DFT results

mBEEF run on Ca3Mg2Al (P4/mmm) finished: mean atomic volume = 30 Å^3/atom
PBEsol run on La3Zn2Ga (P4/mmm), -0.75% biaxial strain in the (100) plane finished: lowest zone-centre optic mode frequency (negative when imaginary) = 61.91 cm^-1
r2SCAN run on Hf2AgGa (Fm-3m) finished: calculated density = 11.83 g cm⁻³, average nearest-neighbor distance ⟨dNN⟩ = 2.899 angstrom, unit-cell parameter a = 6.696 angstrom, mean bond length between the Hf site and its 8 nearest neighbours = 2.899 angstrom
PBEsol run on LiGaSnS4 (I-4) finished: calculated smallest direct gap = 2.233 eV
HSE06 run on In4GaP2Sb3 (R3m) finished: heat of formation = -0.2 eV atom⁻¹
PBEsol+D3 run on Be2CuAlS4 (I-42m) finished: average electron effective mass = 0.38 mₑ
r2SCAN run on Mg3Nb2O8 (C2/m), -4.5% uniaxial strain along [001], other dimensions held finished: E(ε) − E(0) = 14.74 meV per atom, uniaxial stress σ (positive in tension) = -9.110 GPa
mBEEF run on Li3YP2 (P-3m1) finished: mean atomic volume = 16 Å^3/atom
mTASK run on Cu2HgSiSeS2Te (Cm), -1% uniaxial strain along [100] finished: calculated Eg = 0.8 eV
r²SCAN+D3(BJ) run on Zn2Ge2PAs3 (C2) finished: hole effective mass mh* harmonically averaged over directions = 0.145 mₑ
PET-OMat-S (machine-learned potential) run on cubic Mn2FeGa (remark: without LO-TO splitting) finished: highest optical phonon frequency at Γ = 264 cm^-1
SevenNet-0+D3(BJ) (machine-learned potential) run on WSSe (R3m), ε_biax = +1% in the (0001) plane (remark: without LO-TO splitting) finished: highest optical phonon frequency at Γ = 395 cm^-1; vs measured: WSSe (Janus 2H-type monolayer, P3m1): highest zone-centre phonon 420 cm⁻¹ (monolayer, 298 K, Raman)